{"formula": "Sn2Ge3C", "sg": "Imm2", "case": "(100) surface, 7.8 Å film", "xc": "HSE06", "remark": "doubtful: it includes the strain energy of another functional's geometry", "surface energy per unit area [J m⁻²]": 0.61}
{"formula": "RhMgRbCl6 (11-20) surface", "sg": "P312", "case": "6.2 Å thick layer", "xc": "HSE06", "average distance from each atom to its closest neighbor [angstrom]": 2.385, "slab thickness between the outermost nuclei [angstrom]": 6.278, "shortest interatomic distance d_min [angstrom]": 2.227}
{"formula": "chalcopyrite ZnSiP2", "sg": "I-42d", "measured": "a = 5.401 Å (chalcopyrite, 298 K)", "xc": "HSE06", "lattice constant a [angstrom]": 5.403, "unit-cell edge length c [angstrom]": 10.46}
{"formula": "AlVF5 (001) surface", "sg": "Immm", "case": "7.6 Å thick layer", "xc": "HSEsol", "electron affinity χ [eV]": 3.92}
{"formula": "MnCaSb2", "sg": "P4/nmm", "xc": "HSE06", "remark": "not the ground state", "magnetization M [μB/atom]": 1.12}
{"formula": "Zn3NiZr2", "case": "(10-10)-oriented slab, around 9 Å in thickness, indices relative to the ordered structure's axes, outermost Zn exchanged for Ag", "xc": "BEEF-vdW", "remark": "doubtful", "WF [eV]": 3.95}
{"formula": "PtRhSr6", "sg": "P-31c", "case": "Ag_{Pt}, substitution level 1/4", "xc": "PBEsol", "substitution energy E_sub [eV]": 1.41}
{"formula": "B5PAs2Sb2 (010) surface", "sg": "Imm2", "case": "5.2 Å thick layer", "xc": "r²SCAN", "calculated band gap [eV]": 0.00}
{"formula": "InPd2Y2 (100) surface", "sg": "P4/mbm", "case": "15.3 Å thick layer", "xc": "r²SCAN+SOC", "density of states within about 0.2 eV of the Fermi energy [states/eV per atom]": 0.569}
{"formula": "In3Ga2BAsSb5", "sg": "Pmm2", "xc": "PET-OMAD-S (machine-learned potential)", "cell volume per atom [Å3/atom]": 28.3}
{"formula": "Pd6Ca2Ge3 (10-10) surface", "sg": "P-62m", "case": "18.9 Å thick layer", "xc": "WC", "WF [eV]": 3.39}
{"formula": "Al2CuNi", "sg": "Fm-3m", "xc": "r²SCAN+SOC", "density of states within about 0.4 eV of the Fermi energy [states/eV per atom]": 0.221}
{"formula": "Sn2Ba3O7", "sg": "Cmmm", "case": "S_{O} (site 4 of 4), substitution level 1/14", "xc": "PBEsol", "substitution energy E_sub [eV]": 1.23}
{"formula": "Sn3SSe5", "sg": "P31m", "measured": "Sn3SSe5 (alloy, P-3m1): optical gap = 1.41 eV (300 K, piezoreflectance)", "xc": "B3PW91", "calculated band gap [eV]": 1.86}
{"formula": "PdPtSc2 (110) surface", "sg": "Fm-3m", "case": "9.2 Å thick layer", "xc": "PBEsol", "surface energy per unit area [J m⁻²]": 1.32}
{"formula": "NbTi2 (001) surface", "sg": "I4/mmm", "case": "13.1 Å thick layer", "xc": "HSE06", "density of states within about 0.2 eV of the Fermi energy [states/eV per atom]": 1.446}